Simulation summary

compound  space group  system  theory  remark  result  observed
Bi2InS4Cl  C2/m  -  LAK  -  calculated smallest direct gap 2.492 eV  -
UPtGa5  P4/mmm  -  HSEsol  doubtful: the cells may be in different spin or electronic states, so their differences needn't come from the stated change  density of states within about 0.2 eV of the Fermi level 0.281 states/eV per atom  -
TaNb11  Immm  -1% biaxial strain in the (010) plane  DFT (r2SCAN)  -  density of states within about 0.4 eV of the Fermi level 1.361 states/eV per atom; energy relative to the unstrained cell 2.322 meV/atom; mean in-plane stress, positive in tension -1.947 GPa  -
VZn5Ag2  I4/mmm  -  DFT (PBEsol)  -  net magnetic moment 0.08 μB/atom  -
GdCuF6  R-3m  -  MS-PBEl  doubtful: it includes the strain energy of another functional's geometry  formation energy -2.49 eV/atom  -
CaGeS2O8  R-3m  -  MACE-MPA-0 (machine-learned potential)  -  volume 12.8 Å³/atom  -
Sc4SnSb2Se  I-42m  -  DFT (PBEsol)  -  hole mass (harmonic mean over directions) 0.949 m_e  -
SrAu2SiS4  I222  -  DFT-LDA  -  hole mass (harmonic mean over directions) 0.584 m_e  -
titanite-type CaGe2O5  C2/c  P = 12 GPa  GLLB-SC  -  mean electron effective mass 0.41 m_e  -
AgScS2  P3m1  -  DFT (PBEsol)  -  lowest optical phonon at the zone centre (negative if imaginary) 60.40 cm⁻¹; mean electronic relative permittivity 8.920; long-wavelength refractive index (mean over directions) 2.987  -
BaSiP2O8  C2/m  -  DFT (r2SCAN)  -  formation energy -2.88 eV/atom  -
Nb2Co3Cu  R-3m  -  hybrid DFT (HSE06)  -  elastic constant C33 406.0 GPa; elastic constant C44 90.29 GPa; Poisson's ratio (Hill average) 0.294; longitudinal speed of sound in a polycrystal 6.293 km/s; transverse speed of sound in a polycrystal 3.401 km/s; elastic Debye temperature 485.4 K  -
ordered Hg0.75Zn0.25S0.5Te0.5  P3m1  biaxial ε∥ = -1.2%, (0001) plane  DFT (r2SCAN)  -  volume 28.6 Å³/atom  -
YIrAl  P-62m  -  HISS  -  density of states within about 0.2 eV of the Fermi level 0.459 states/eV per atom  -
chalcopyrite silver gallium telluride  -  -  MACE-MPA-0 (machine-learned potential)  -  volume 31.8 Å³/atom  volume = 29.51 Å³/atom (diffraction)
Ag2CuAl  P4/mmm  fixed Ni2CuAl cell  DFT (PBEsol)  -  elastic Debye temperature 450.2 K  -
orthorhombic inverse perovskite Sr3SiO  -  +2.4% (001) biaxial strain, out-of-plane dimension fixed  MACE-MPA-0 (machine-learned potential)  -  energy relative to the unstrained cell 9.415 meV/atom; mean in-plane stress, positive in tension 2.274 GPa  -
SrCaIr2O6  C2/m  -  DFT (r2SCAN)  -  density of states within about 0.4 eV of the Fermi level 0.317 states/eV per atom; spin polarisation near the Fermi level -32.82 %; shear modulus (Hill average) 81.41 GPa; Young's modulus (Hill average) 211.3 GPa; largest spin moment on one atom 0.502 μB; Poisson's ratio (Hill average) 0.298  -
Mn2B2Ge  Cmmm  -  PBEsol+DMFT  -  largest lasting moment of a d shell in the paramagnet 0.771 μB; largest instantaneous moment of a d shell 2.004 μB; mass enhancement of the quasiparticles 2.004  -
Y2Ni8SiGe  Immm  +2% biaxial strain in the (001) plane, other dimensions held  DFT (PBEsol)  -  calculated band gap 0.00 eV  -
TiNi6Ga  P4/mmm  +3.6% shear, axes [100] and [001]  DFT-LDA  -  density of states within about 0.2 eV of the Fermi level 0.787 states/eV per atom  -
Ta2Sn  P63/mmc  -  mTASK  -  density of states within about 0.2 eV of the Fermi level 0.676 states/eV per atom  -
NiTlS  C2/m  -  r²SCAN+rVV10  doubtful: the average over energy may be far from the value at the Fermi level itself, and can even change the other way  density of states within about 0.2 eV of the Fermi level 0.349 states/eV per atom  -
ScRu2BP  Cmcm  fixed YRu2BP cell  HISS  -  calculated band gap 0.00 eV  -